Crystal, Space group, Method, Volume per atom [Å³/atom], expt.
Hg3Te2Br2, I213, r2SCAN+rVV10, 31.3, volume = 31.01 Å³/atom (diffraction)
CaSn3, P4mm, r2SCAN, 26.9, CaSn3 (Pm-3m): volume = 26.49 Å³/atom (diffraction)
CaCuSn2, P21/m, r2SCAN, 23.9, -
Ti4CoGa3, P4/mmm, r2SCAN, 14.9, -